Simulation summary

zinc-blende LiBr
functional: GW (G₀W₀@PBE)
theoretical E$_{gap}$: 7.40 eV
experiment: LiBr (Fm-3m): band gap 7.6 eV

Au$_3$Cu$_3$Sn$_5$Bi in P3m1, no. 156, (0001)-plane biaxial strain: +1.6%
functional: DFT-PBEsol
theoretical E$_{gap}$: 0.00 eV

alpha-TeO$_2$
functional: DFT-PBEsol
theoretical E$_{gap}$: 2.66 eV
experiment: optical gap 3.5 eV

Ti$_2$P$_4$Te in P$\bar{6}$m2, no. 187
functional: PW91
theoretical E$_{gap}$: 0.00 eV

In3GaSe4 in P3m1, +1% uniaxial strain along [0001]
functional: PBE0@PBE
theoretical E$_{gap}$: 1.71 eV

AlN
functional: DFT-HSE06
theoretical E$_{gap}$: 5.48 eV
experiment: band gap 6.2 eV (wurtzite, 300 K, direct)

TiSi in Fm-3m
functional: DFT-PBE
theoretical E$_{gap}$: 0.00 eV
experiment: TiSi (Pnma): band gap 0 eV (metallic, no gap)

Sr$_2$ZnWO$_6$ in P2$_1$/c, no. 14
functional: DFT-PBE
theoretical E$_{gap}$: 2.99 eV

monoclinic Ba2LaRuO6 in C2/m
functional: vdW-DF-cx
remark: doubtful: the gap is so narrow that the bands may be crossed or inverted
theoretical E$_{gap}$: 0.05 eV

MgZnSnO$_4$ in Imma, no. 74
functional: PBE+D3(BJ)
theoretical E$_{gap}$: 1.47 eV

BiTeBr in Pnma, no. 62
functional: HSE06@PBE
theoretical E$_{gap}$: 1.77 eV
experiment: BiTeBr (rhombohedral): band gap 0.62 eV

Y2Hf2O5Se2 in I4/mmm, at 4 GPa
functional: DFT (LDA)
theoretical E$_{gap}$: 1.89 eV

ordered Mg$_{0.5}$Cd$_{0.5}$S in P3m1, no. 156, uniaxial strain ∥ [11$\bar{2}$0]: -2%
functional: LDA (VWN)
theoretical E$_{gap}$: 1.70 eV

Ruddlesden-Popper Sr2SnO4 in I4/mmm, -0.5% biaxial strain in the (001) plane
functional: PBEsol+D3
theoretical E$_{gap}$: 2.72 eV
experiment: unstrained Sr2SnO4 (Cmce): optical gap 4.6 eV (roughly, at an unstated temperature, by optical absorption)

ordered W$_{0.5}$Mo$_{0.5}$Se$_2$ in P$\bar{6}$m2, no. 187, (0001)-plane biaxial strain: +1%
functional: HSE06@PBE
theoretical E$_{gap}$: 1.18 eV
experiment: W0.5Mo0.5Se2 (monolayer, P63/mmc): optical gap 1.57 eV (monolayer, 300 K, photoluminescence)

B3 LiCl
functional: PBE+D3
theoretical E$_{gap}$: 6.04 eV
experiment: LiCl (Fm-3m): band gap 9.5 eV (approximate, exciton absorption not clearly separated, optical absorption)

Pb$_2$AlBiO$_6$ in P4/mmm, no. 123
functional: LAK
theoretical E$_{gap}$: 0.00 eV

Hf$_2$ZrSnO$_8$ in Cmmm, no. 65, at a pressure of 1.5 GPa
functional: HSE06@PBE
theoretical E$_{gap}$: 4.57 eV

ZrWN$_2$ in R$\bar{3}$m, no. 166
functional: revPBE
theoretical E$_{gap}$: 0.00 eV

In$_2$SSe$_2$ in P$\bar{3}$m1, no. 164, (0001)-plane biaxial strain: +2%, cell clamped out of plane
functional: PBEsol+D3(BJ)
theoretical E$_{gap}$: 0.18 eV

zinc-blende Si$_{0.5}$Ge$_{0.5}$
functional: GW (G₀W₀@PBE)
theoretical E$_{gap}$: 1.02 eV
experiment: Si0.5Ge0.5 (alloy, amorphous): optical gap 1.45 eV (film, hydrogenated a-Si,Ge:H, about 50 at.% Ge, glow discharge, Tauc plot)

theta-Al$_2$O$_3$, uniaxial strain ∥ [001]: -1%
functional: HSE06@PBE
theoretical E$_{gap}$: 6.55 eV
experiment: unstrained Al2O3 (θ, C2/m): band gap 7.4 eV

ordered InP$_{0.75}$As$_{0.25}$ in Cm, no. 8, (001)-plane biaxial strain: +1%
functional: DFT-r2SCAN
theoretical E$_{gap}$: 0.71 eV

ordered LiCl$_{0.8}$Br$_{0.2}$ in I4/mmm, no. 139
functional: PBEsol0
theoretical E$_{gap}$: 7.72 eV

SnSiO4 in P21/c
functional: HSE06@PBE
theoretical E$_{gap}$: 3.78 eV

Zn2SO in Cm, +1.5% shear strain between [001] and [100]
functional: GLLB-SC
theoretical E$_{gap}$: 2.70 eV
experiment: ZnO0.5S0.5 (alloy): band gap 2.6 eV (film)

alpha-LiAlO2 in R-3m, +1.2% biaxial strain in the (0001) plane
functional: DFT-PBE
theoretical E$_{gap}$: 5.83 eV

WSi$_2$ in P4/mmm, no. 123
functional: DFT-r2SCAN
theoretical E$_{gap}$: 0.00 eV
experiment: WSi2 (hexagonal, P6222): band gap 0.4 eV (film, thermal gap from intrinsic region above 800 K, metastable phase, sheet resistivity vs temperature)

K$_2$Pb$_2$Si$_2$O$_7$ in P$\bar{3}$, no. 147
functional: DFT-r2SCAN
theoretical E$_{gap}$: 3.47 eV

Ba$_2$CaSn$_3$O$_9$ in Cmmm, no. 65
functional: DFT-PBEsol
theoretical E$_{gap}$: 1.11 eV

ZrTi$_2$Si$_2$Ge in Cmmm, no. 65, at a pressure of 5 GPa
functional: DFT-PBEsol
theoretical E$_{gap}$: 0.00 eV

Ba$_2$CaMoO$_6$ in I4/m, no. 87
functional: DFT (LDA)
theoretical E$_{gap}$: 2.15 eV